Simulation summary

Q: What does PET-OMat-S (machine-learned potential) give for ZnAs (space group Pbca) (+1.2% uniaxial strain along [010])?
A: The mean atomic volume is 20.2 Å3/atom.
Experiment gives unstrained ZnAs (Pbca) a volume of 19.46 Å³/atom (100 K, diffraction).